1. RbCu<sub>4</sub>Se<sub>3</sub> [P4/mmm, No. 123]: PBEsol volume 19 Å³/atom
2. Zr3SnO8 [P2], (10-1) surface: r2SCAN surface energy 2.0 J/m2
3. Mn<sub>6</sub>Ni<sub>16</sub>Si<sub>7</sub> G-phase: r2SCAN volume 12 Å³/atom; vs experimental value: volume = 11.96 Å³/atom (diffraction)
4. BaSrFe<sub>4</sub>O<sub>8</sub> [P-31m, No. 162]: r2SCANh largest atomic moment 3.62 μB, magnetisation 0.00 T, lead of parallel spins over the best other order -353 meV per magnetic atom
5. delafossite CuFeO2 [R-3m]: r2SCAN+U (remark: without scattering by spins) lattice thermal conductivity along a at 300 K by the Boltzmann equation in r2SCAN+U 16.96 W/(m K), lattice thermal conductivity along b at 300 K by the Boltzmann equation in r2SCAN+U 16.96 W/(m K), lattice thermal conductivity along c at 300 K by the Boltzmann equation in r2SCAN+U 33.86 W/(m K), lattice thermal conductivity in its best direction at 300 K by the Boltzmann equation in r2SCAN+U 33.86 W/(m K), mean lattice thermal conductivity with one isotope of each element at 300 K by the Boltzmann equation in r2SCAN+U 22.94 W/(m K); vs experimental value: thermal conductivity = 6 W/(m K) (304 K), thermal conductivity = 8.6 W/(m K) (301 K)
6. stannite Cu2CdSiTe4 [I-42m]: HSE06 with independent particles electronic permittivity by independent particles on HSE06's bands 8.64, absorption coefficient at 248 nm on HSE06's bands 99.13 per μm
7. Na<sub>4</sub>CuO<sub>3</sub> [Cc, No. 9]: r2SCAN+U, at 300 K with vibrations volume at 300 K with vibrations by r2SCAN+U 14.71 Å³ per atom
8. Na<sub>2</sub>ReBr<sub>6</sub> [P2<sub>1</sub>/c, No. 14]: r2SCAN+rVV10 net moment 0.0 μB/atom
9. Cs<sub>2</sub>TcF<sub>6</sub> [P-3m1, No. 164]: r2SCAN (remark: without scattering by spins) lattice thermal conductivity along a at 300 K by the Boltzmann equation in r2SCAN 1.13 W/(m K), lattice thermal conductivity along b at 300 K by the Boltzmann equation in r2SCAN 1.13 W/(m K), lattice thermal conductivity along c at 300 K by the Boltzmann equation in r2SCAN 0.81 W/(m K), mean lattice thermal conductivity with one isotope of each element at 300 K by the Boltzmann equation in r2SCAN 1.02 W/(m K), lattice thermal conductivity in its best direction at 300 K by the Boltzmann equation in r2SCAN 1.13 W/(m K)
10. PbAu2F8 [P-1]: r2SCAN+rVV10 energy of formation -1.5 eV/atom
11. ZnIn2Te4 [I-4]: AMSET without the carriers' screening of phonons (r2SCAN's bands fitted to HSE06's, with spin-orbit coupling) Seebeck coefficient with 10¹⁹ electrons per cm³ at 600 K by AMSET -245 μV/K, rate at which polar phonons scatter electrons in the pure crystal at 600 K 57.4 per ps, share of polar phonons in the pure crystal's scattering of electrons at 600 K 91 %, conductivity with 10¹⁹ electrons per cm³ at 600 K by AMSET 135 S/cm
12. CaCuV<sub>2</sub>O<sub>7</sub> [P2<sub>1</sub>/c, No. 14], temperature: 300: r2SCAN+U share of the heat-carrying phonons' scattering that is by four-phonon collisions at 300 K by the Boltzmann equation in r2SCAN+U 11.3 %, free path beyond which half of the heat is carried at 300 K by the Boltzmann equation in r2SCAN+U 13.5 nm